PBE gives WC-type TaC a V/N of 12 Å³ per atom. In the lab, TaC (Fm-3m) shows a volume of 11.04 Å³/atom (diffraction). PBE gives BaAgTeF [P4/nmm] a V/N of 26 Å³ per atom. PBE+D3(BJ) gives BiSbSeTe2 [Cm] (+3% biaxial strain in the (001) plane) a V/N of 32 Å³ per atom. WC predicts that alpha-GeTe has an isotropic shear modulus μ (Hill approximation) of 37.71 GPa, a Hill Young's modulus EH of 91.93 GPa, an elastic stiffness c11 of 116.0 GPa, an elastic stiffness c12 of 26.11 GPa and an elastic stiffness c13 of 35.53 GPa. As measured, it has a shear modulus of 23.4 GPa (ultrasonic pulse-echo time of flight) and a Young's modulus of 50.9 GPa (resonant ultrasound spectroscopy at room temperature). PBE predicts that PbSi3C2Ge2 [P3m1, No. 156] has a N(E) within ~0.2 eV of EF of 0.209 states/eV per atom. PBE predicts that TaWSi4 [C2/m] (-1.5% uniaxial strain along [100]) has an a-axis lattice constant of 8.526 Å, a b lattice parameter of 3.271 Å, a unit-cell parameter c of 6.517 Å, a ρ_calc of 9.385 g/cc, a mean nearest-neighbor separation of 2.638 Å and a minimum first-shell coordination distance d_min of Si of 2.636 Å. PBEsol predicts that defect chalcopyrite ZnGa2S4 [I-4] (-1% uniaxial strain along [100]) has a V/N of 20 Å³ per atom. PBE gives In2GaAs3 [P3m1, No. 156] a B0 of 51 GPa. SCAN gives HfWMo2N4 [P2/m, No. 10] a N(E) within ~0.2 eV of EF of 0.433 states/eV per atom. PBEsol gives InBN2 [P3m1, No. 156] (remark: doubtful) a low-frequency dielectric constant of 24. rev-vdW-DF2 gives W2TeO9 [P4/mmm] (+1% biaxial strain in the (001) plane) a N(E) within ~0.4 eV of EF of 0.134 states/eV per atom. PBEsol predicts that alpha-cristobalite-like CO2 (under biaxial strain of -2.4% in the (001) plane) has a V/N of 7 Å³ per atom. In experiments on unstrained CO2 (Pa-3), the volume is 14.82 Å³/atom (150 K, diffraction). r2SCAN+rVV10 predicts that tetragonal CuI has a lowest optical-branch frequency at the BZ center (negative for an imaginary mode) of -26.30 1/cm. PBE gives Al2S3 [R-3c] (+2% biaxial strain in the (0001) plane) an ε⊥ (normal to the (0001) plane) of -1.133 %. TPSS gives PbZrO2Se [P4/mmm, No. 123] (P = 10 GPa) a theoretical lowest direct bandgap of 0.958 eV. LAK gives orthorhombic GeS [Pnma] (remark: doubtful: it includes the strain energy of another functional's geometry) a total energy with respect to the NaCl-type structure of -162.0 meV per atom. SevenNet-l3i5 (machine-learned potential) gives Ga5AlN6 [Cm, No. 8] (remark: without LO-TO splitting) an ω_max(Γ) of 708 1/cm. PBEsol predicts that Ga5P4As [R3m] (-0.8% uniaxial strain along [1-100]) has a V/N of 21 Å³ per atom. PBE gives Sr3Hf3Al16 [C2/m, No. 12] (under biaxial strain of -3% in the (001) plane) a N(E) within ~0.4 eV of EF of 0.369 states/eV per atom and an avg. in-plane stress (+ = tension) of -4.338 GPa. r2SCAN gives a free-standing 2D crystal of NiSBr a theoretical band gap Eg of 0.0 eV. PBEsol predicts that BaSnHf2O6 [P4/mmm, No. 123] (P = 10 GPa) (remark: doubtful) has a harmonic average of the effective mass of holes over crystal directions of 0.779 mₑ. MACE-MPA-0 (machine-learned potential) gives ScAlO3 [Cc, No. 9] a ΔHf of -3.3 eV/atom. PBE gives ordered Ba0.5Sr0.5NbO3 [Fm-3m, No. 225] a ρ_calc of 6.128 g/cc, a mean nearest-neighbor separation of 2.217 Å, an a-axis lattice constant of 8.189 Å and an average distance from the Nb site to its 6 nearest neighbors of 2.047 Å. r2SCAN+SOC predicts that C15 HfV2 [Fd-3m, No. 227] has a N(E) within ~0.2 eV of EF of 2.202 states/eV per atom. PBE predicts that SrBeTiPb2 [P4/nmm, No. 129] (under biaxial strain of +0.75% in the (001) plane) has a ρ_calc of 7.368 g/cc and a mean nearest-neighbor separation of 2.864 Å. HSEsol gives La2FeSnS6 [Fm-3m, No. 225] a theoretical band gap Eg of 0.0 eV. r2SCAN gives ScInGe2Al2O8 [Pm, No. 6] (P = 3 GPa) an effective mass of electrons of 0.94 mₑ. PBE+D3(BJ) predicts that AuCu2I3 [P3m1] (+2.4% uniaxial strain along [11-20], other dimensions held) (remark: doubtful: the differences between the cells may be largely numerical noise or rounding) has an effective mass of electrons of 0.11 mₑ. optB88-vdW predicts that 2H-WSSe [P63mc, No. 186] (under biaxial strain of -2% in the (0001) plane) has a V/N of 19 Å³ per atom. PBE gives MgHfSi2O7 [C2] (+2.4% biaxial strain in the (010) plane) a harmonic average of the effective mass of holes over crystal directions of 2.526 mₑ, an energy difference ΔE with respect to the unstrained lattice of 9.852 meV per atom and an avg. in-plane stress (+ = tension) of 5.517 GPa. LDA predicts that NaCl-type YSb has a V/N of 28 Å³ per atom. Measurements on it find a volume of 29.28 Å³/atom (diffraction). rev-vdW-DF2 predicts that HfPdSe4 [P2/m, No. 10] has a ΔHf of -0.7 eV/atom.